Computed values

[SevenNet-0 (machine-learned potential)] Al3Cu2Ni [Imma]: volume per atom = 15.0 Å³/atom
[DFT (PBEsol)] Cd2STe [Pmn21]: volume per atom = 29.0 Å³/atom
[r2SCAN+D3(BJ)-ATM] K₃LuNb₂O₈ [P3̄m1]: volume per atom = 16.9 Å³/atom
[DFT (PBEsol)] base-centered orthorhombic (BCO) NiTi, (001) in-plane biaxial strain of -1%: volume per atom = 13.2 Å³/atom; vs measured: unstrained NiTi (P21/m): volume 13.73 Å³/atom (diffraction)
[rVV10] Zr₂TiS₃H₃I₃ [Cm]: volume per atom = 19.4 Å³/atom
[DFT (r2SCAN)] Mo₃Rh [Pm3̄n]: volume per atom = 15.2 Å³/atom
[DFT (r2SCAN)] Ge₅Sn₃ [R3m]: volume per atom = 27.4 Å³/atom
[WC] PbHfO₃ [R3m], (0001) in-plane biaxial strain of -1.5%: volume per atom = 14.1 Å³/atom; vs measured: unstrained PbHfO3 (Pbam): volume 13.97 Å³/atom (diffraction)
[PET-OMat-S (machine-learned potential)] HfCoGe₂ [P4/nmm], (110) in-plane biaxial strain of +4.5%: volume per atom = 17.0 Å³/atom
[DFT (PBEsol)] TaVCo₆ [Cmmm]: volume per atom = 11.2 Å³/atom
[AM05] K₂YBiTe₄ [P2/m]: volume per atom = 36.0 Å³/atom
[DFT (PBEsol)] NbWAlCu [Pmm2]: volume per atom = 15.0 Å³/atom
[DFT (r2SCAN)] KNi2Se2 [I4/mmm]: volume per atom = 19.9 Å³/atom; vs measured: volume 20.49 Å³/atom (diffraction)
[DFT (PBEsol)] CaCu₂Si [R3̄m]: volume per atom = 17.5 Å³/atom
[WC] wurtzite CdTe [P63mc]: volume per atom = 33.9 Å³/atom; vs measured: CdTe (F-43m): volume 34.01 Å³/atom (diffraction)
[r2SCAN+D3(BJ)] LiAsCO [Cmcm]: volume per atom = 17.7 Å³/atom